Q: What does r²SCAN+SOC give for TiMnPt2Ga2 [P-3m1]?
A: The magnetic anisotropy constant is 2.30 MJ/m³, the magnetic anisotropy energy is 1.3 meV per magnetic atom, the magnetic anisotropy field is 16 T, the magnetic hardness parameter is 4.80, the bound on the energy product is 25 kJ/m³ and the spin magnetisation is 0.35 T.

Task: estimate the r2SCAN result for intermetallic ScMg8Pt6 [R-3].
Answer: mean Bader basin volume (Sc) 10.9 Å³, mean Bader basin volume (Mg) 6.4 Å³ and mean Bader basin volume (Pt) 36.2 Å³

Task: estimate the r2SCAN result for La2MnCuN (lanthanum manganese copper nitride) [P4/mmm].
Answer: quadrupole coupling size (Mn) 129 MHz, highest NQR line (Mn) 38.8 MHz, field gradient Vzz (Cu) 1.31 ×10²¹ V/m², field gradient's asymmetry (Cu) 0.00, quadrupole coupling size (Cu) 6.95 MHz and highest NQR line (Cu) 3.48 MHz

Task: estimate the r²SCAN+rVV10 result for CsPbBr2Cl [Cmcm].
Answer: distance to the next valence band 0.27 eV

Q: What does r2SCAN give for Cu4TiSe4 (copper titanium selenide) [I-42m]?
A: The gap slope with pressure is 0.0 meV/GPa, the calculated gap slope with log volume is 0.00 eV, the calculated least direct gap slope with log volume is -0.89 eV and the hydrostatic bulk modulus is 69.1 GPa.

Q: What does r2SCAN give for Pt7InSb2 (platinum indium antimonide) [I4/mmm]?
A: The colour CIELAB (L*) is 83, the colour CIELAB (a*) is 1, the colour CIELAB (b*) is 4 and the colour CIELAB (C*) is 4.

Task: estimate the r²SCAN+rVV10 result for C14H10CuN2O8 [P-1].
Answer: electrons per atom (filled shells, N 2p) 3.2, band centre from the valence band top (filled shells, N 2p) -7.26 eV, electrons per atom (filled shells, H 1s) 0.6, band centre from the valence band top (filled shells, H 1s) -7.04 eV, electrons per atom (filled shells, Cu 3d) 9.3 and band centre from the valence band top (filled shells, Cu 3d) -2.11 eV

Task: estimate the r²SCAN+U result for monoclinic lithium iron(III) phosphate.
Answer: volume 11.3 Å³ per atom
When Li3Fe2(PO4)3 (R-3) is measured, the volume is 11.19 Å³/atom (diffraction).

Task: estimate the r2SCAN result for intermetallic ScAu8Ga2 [C2/m].
Answer: colour CIELAB (L*) 85, colour CIELAB (a*) 0.00, colour CIELAB (b*) 1 and colour CIELAB (C*) 1

Task: estimate the HSE06 result for CsAuF3 [C2/m].
Answer: calculated least direct gap 2.09 eV, calculated band gap with spin-orbit coupling 2.00 eV and calculated least direct gap with spin-orbit coupling 2.00 eV

Q: What does r2SCAN give for Y2CuAuGe2 (yttrium copper gold germanide) [P3m1]?
A: The colour CIELAB (L*) is 83, the colour CIELAB (a*) is 0.00, the colour CIELAB (b*) is 7 and the colour CIELAB (C*) is 7.

Task: estimate the r²SCAN+rVV10 result for Be2I3Cl [Cm].
Answer: energy above hull 29 meV/atom, cohesive energy 3.13 eV/atom, density 3.73 g/cm³ and formation energy with spin-orbit coupling -0.871 eV/atom